Computed values

We ran DFT-PBE on trigonal InGaAlAs3 (P3m1, No. 156) and found that its Hill shear modulus is 32.04 GPa, its VRH-averaged elastic modulus E is 80.32 GPa, its c11 is 101.3 GPa, its c12 is 36.60 GPa, its c13 is 25.52 GPa and its c33 is 110.5 GPa.
We ran PBE+D3(BJ) on trigonal InGa3Te4 (P3m1, No. 156) and found that its Hill shear modulus is 16.38 GPa, its VRH-averaged elastic modulus E is 40.62 GPa, its c11 is 65.51 GPa, its c12 is 19.35 GPa and its c13 is 11.69 GPa.
We ran DFT-PBEsol on monoclinic Ge4SeSTe2 (P2/m, No. 10) and found that its Hill shear modulus is 46.66 GPa, its VRH-averaged elastic modulus E is 111.8 GPa, its polycrystalline Poisson's ratio ν (Hill average) is 0.199, its longitudinal wave velocity of the polycrystalline aggregate is 4.563 km s⁻¹, its v_t (polycrystal) is 2.799 km s⁻¹ and its elastic Debye temperature θ_D is 324.0 K.
When trigonal Cd3HgS3Se (P3m1, No. 156) is calculated with DFT-PBE, the Hill shear modulus is 15.81 GPa, the VRH-averaged elastic modulus E is 42.93 GPa, the c11 is 72.96 GPa, the c12 is 42.09 GPa, the c13 is 35.42 GPa and the c33 is 81.75 GPa.
We ran MACE-MPA-0 (machine-learned potential) on Sc2InGaSe6 (R3) and found that its Hill shear modulus is 17.91 GPa, its VRH-averaged elastic modulus E is 48.66 GPa, its c11 is 89.17 GPa, its c12 is 51.41 GPa, its c13 is 40.21 GPa and its c33 is 77.14 GPa.
When trigonal TiSiC2 (P3m1, No. 156) is calculated with PET-OMat-S (machine-learned potential), the Hill shear modulus is 82.20 GPa, the VRH-averaged elastic modulus E is 213.2 GPa, the c11 is 319.4 GPa, the c12 is 101.2 GPa, the c13 is 100.4 GPa and the c33 is 330.7 GPa.
We ran Tersoff (force field) on cubic diamond (carbon) and found that its Hill shear modulus is 571.7 GPa, its VRH-averaged elastic modulus E is 1202 GPa, its energy per atom referenced to the R-3 structure is -1251 meV atom⁻¹, its polycrystalline Poisson's ratio ν (Hill average) is 0.051, its empirical Vickers hardness estimate is 86.33 GPa and its longitudinal wave velocity of the polycrystalline aggregate is 18.53 km s⁻¹. In the lab, C (Fd-3m) shows a shear modulus of 534 GPa, a Young's modulus of 1000 GPa (diamond, 298 K), a Poisson's ratio of 0.07 (diamond, indenter), a Knoop hardness of 8820 kgf/mm² (diamond, 110 g load) and a longitudinal speed of sound of 18 km/s (diamond, 293 K).
When tetragonal Na4RhO4 (I4/m, No. 87) is calculated with MACE-MPA-0 (machine-learned potential), the Hill shear modulus is 19.98 GPa, the VRH-averaged elastic modulus E is 51.54 GPa, the c11 is 63.65 GPa, the c12 is 18.06 GPa, the c13 is 30.24 GPa and the c33 is 96.38 GPa.
We ran PET-OMat-S (machine-learned potential) on trigonal MnAs2O6 (P-31m, No. 162) and found that its Hill shear modulus is 65.12 GPa, its VRH-averaged elastic modulus E is 167.5 GPa, its c11 is 311.6 GPa, its c12 is 128.3 GPa, its c13 is 56.97 GPa and its c33 is 159.9 GPa.
When trigonal C2Si (P3m1, No. 156) is calculated with PET-OMat-S (machine-learned potential), the Hill shear modulus is 198.8 GPa, the VRH-averaged elastic modulus E is 469.4 GPa, the c11 is 500.1 GPa, the c12 is 132.8 GPa, the c13 is 72.20 GPa and the c33 is 654.7 GPa.
We ran DFT-PBE on cubic perovskite barium stannate and found that its Hill shear modulus is 88.48 GPa, its VRH-averaged elastic modulus E is 217.6 GPa, its c11 is 249.9 GPa, its c12 is 76.05 GPa and its c44 is 89.55 GPa. Experimentally, BaSnO3 (Pm-3m) has a shear modulus of 99.9 GPa (cubic, ceramic, 298 K, about 95% dense) and a Young's modulus of 244 GPa (cubic, ceramic).
We ran DFT-PBE on trigonal Hg2ZnS2Se (P3m1, No. 156) (on the lattice of Cd2ZnS2Se) (remark: doubtful) and found that its Hill shear modulus is 16.28 GPa, its VRH-averaged elastic modulus E is 44.58 GPa, its c11 is 77.16 GPa, its c12 is 43.27 GPa, its c13 is 42.67 GPa and its c33 is 102.4 GPa.
When trigonal Hf2N2Se (P-3m1, No. 164) (on the lattice of Hf2N2S) is calculated with SevenNet-0 (machine-learned potential), the Hill shear modulus is 59.18 GPa, the VRH-averaged elastic modulus E is 161.9 GPa, the c11 is 306.1 GPa, the c12 is 200.3 GPa, the c13 is 148.2 GPa and the c33 is 261.2 GPa.
When hexagonal tungsten trioxide (P6/mmm, No. 191) is calculated with DFT-PBE, the Hill shear modulus is 112.5 GPa, the VRH-averaged elastic modulus E is 278.4 GPa, the c11 is 371.9 GPa, the c12 is 86.80 GPa and the c13 is 31.13 GPa.
When cubic CTiO4 (F-43m, No. 216) is calculated with DFT-PBE, the Hill shear modulus is 34.38 GPa, the VRH-averaged elastic modulus E is 94.88 GPa, the c11 is 161.0 GPa, the c12 is 116.9 GPa and the c44 is 46.33 GPa.
We ran SevenNet-0 (machine-learned potential) on monoclinic InAl2GaS6 (Cm, No. 8) (remark: doubtful: it relaxed to a cell whose proportions differ from the given one's by over 8%) and found that its Hill shear modulus is 11.66 GPa, its VRH-averaged elastic modulus E is 29.20 GPa, its polycrystalline Poisson's ratio ν (Hill average) is 0.252, its longitudinal wave velocity of the polycrystalline aggregate is 3.408 km s⁻¹, its v_t (polycrystal) is 1.961 km s⁻¹ and its elastic Debye temperature θ_D is 226.1 K.
When Cu2AlGaO4 (P-3m1) is calculated with MACE-MPA-0 (machine-learned potential), the Hill shear modulus is 64.24 GPa, the VRH-averaged elastic modulus E is 168.8 GPa, the c11 is 232.9 GPa, the c12 is 79.47 GPa, the c13 is 86.82 GPa and the c33 is 445.0 GPa.
We ran MACE-MPA-0 (machine-learned potential) on rhombohedral Mn2Co4GaPb (R-3m, No. 166) and found that its Hill shear modulus is 69.93 GPa, its VRH-averaged elastic modulus E is 182.7 GPa, its c11 is 286.0 GPa, its c12 is 103.9 GPa, its c13 is 90.06 GPa and its c33 is 275.3 GPa.
We ran DFT-PBE on orthorhombic LaTaO4 (lanthanum tantalate) (Cmmm, No. 65) and found that its Hill shear modulus is 56.00 GPa and its VRH-averaged elastic modulus E is 149.6 GPa.
We ran DFT (LDA) on hexagonal cadmium telluride and found that its Hill shear modulus is 14.79 GPa, its VRH-averaged elastic modulus E is 40.00 GPa, its c11 is 65.64 GPa, its c12 is 37.20 GPa and its c13 is 30.53 GPa. Experiment gives CdTe (F-43m) a shear modulus of 13.9 GPa (polycrystal) and a Young's modulus of 36.5 GPa (polycrystal, 298 K, hot-pressed Irtran).
We ran PET-OMat-S (machine-learned potential) on hexagonal Zr3Si3N8 (P-6, No. 174) and found that its Hill shear modulus is 37.46 GPa, its VRH-averaged elastic modulus E is 102.5 GPa, its c11 is 173.4 GPa, its c12 is 125.4 GPa, its c13 is 72.82 GPa and its c33 is 283.3 GPa.
We ran SevenNet-l3i5 (machine-learned potential) on monoclinic Co2Pd2GeSi3 (Pm, No. 6) and found that its Hill shear modulus is 39.80 GPa and its VRH-averaged elastic modulus E is 110.2 GPa.
We ran PET-OMat-S (machine-learned potential) on monoclinic Hf2Ti3B2C3 (Cm, No. 8) and found that its Hill shear modulus is 123.2 GPa and its VRH-averaged elastic modulus E is 309.2 GPa.
We ran PET-OMAD-S+D3(BJ) (machine-learned potential) on rhombohedral BiSb3Se6 (R3m, No. 160) and found that its Hill shear modulus is 22.96 GPa, its VRH-averaged elastic modulus E is 59.48 GPa, its c11 is 82.13 GPa, its c12 is 28.06 GPa, its c13 is 37.84 GPa and its c33 is 64.68 GPa.
When tetragonal YSi2TaO8 (I-4m2, No. 119) is calculated with SevenNet-l3i5 (machine-learned potential), the Hill shear modulus is 89.62 GPa, the VRH-averaged elastic modulus E is 234.9 GPa, the c11 is 378.9 GPa, the c12 is 69.06 GPa, the c13 is 133.2 GPa and the c33 is 453.9 GPa.
When rhombohedral BeCd3S3Se (R3m, No. 160) is calculated with PET-OMAD-S (machine-learned potential), the Hill shear modulus is 16.89 GPa, the VRH-averaged elastic modulus E is 46.38 GPa, the c11 is 76.26 GPa, the c12 is 48.29 GPa, the c13 is 46.13 GPa and the c33 is 125.0 GPa.
When orthorhombic Al4P3As (Amm2, No. 38) is calculated with GFN1-xTB (tight binding), the Hill shear modulus is 35.75 GPa, the VRH-averaged elastic modulus E is 91.62 GPa, the polycrystalline Poisson's ratio ν (Hill average) is 0.281, the empirical Vickers hardness estimate is 5.399 GPa, the longitudinal wave velocity of the polycrystalline aggregate is 6.631 km s⁻¹ and the v_t (polycrystal) is 3.658 km s⁻¹.
We ran PET-OMat-S (machine-learned potential) on trigonal TaSiC2 (P3m1, No. 156) and found that its Hill shear modulus is 76.74 GPa, its VRH-averaged elastic modulus E is 203.1 GPa, its c11 is 332.5 GPa, its c12 is 90.58 GPa, its c13 is 120.7 GPa and its c33 is 406.6 GPa.
When CoCu2 (P-3m1) is calculated with MACE-MPA-0 (machine-learned potential), the Hill shear modulus is 66.21 GPa, the VRH-averaged elastic modulus E is 173.1 GPa, the c11 is 270.6 GPa, the c12 is 117.3 GPa, the c13 is 75.56 GPa and the c33 is 270.8 GPa.
We ran Stillinger-Weber (force field) on trigonal HgZn3S2Se2 (P3m1, No. 156) and found that its Hill shear modulus is 27.91 GPa, its VRH-averaged elastic modulus E is 74.44 GPa, its c11 is 113.6 GPa, its c12 is 55.28 GPa, its c13 is 53.37 GPa and its c33 is 120.0 GPa.
When tetragonal Sr2HfRuO6 (P4/mmm, No. 123) is calculated with SevenNet-l3i5 (machine-learned potential), the Hill shear modulus is 86.33 GPa, the VRH-averaged elastic modulus E is 220.6 GPa, the polycrystalline Poisson's ratio ν (Hill average) is 0.277, the longitudinal wave velocity of the polycrystalline aggregate is 6.405 km s⁻¹, the v_t (polycrystal) is 3.555 km s⁻¹ and the elastic Debye temperature θ_D is 496.5 K.
When tetragonal SnSi7Ge8 (P-4m2, No. 115) is calculated with PET-OMAD-S (machine-learned potential), the Hill shear modulus is 40.82 GPa, the VRH-averaged elastic modulus E is 102.9 GPa, the c11 is 134.7 GPa, the c12 is 29.69 GPa, the c13 is 51.17 GPa and the c33 is 111.6 GPa.